Computed values

Experiment gives SiC (24-layer polytype, R3m) a volume of 10.37 Å³/atom (diffraction). Calculations on 4H-SiC [P6_3mc, No. 186] with LDA yield a volume per atom of 10.2 A^3/atom.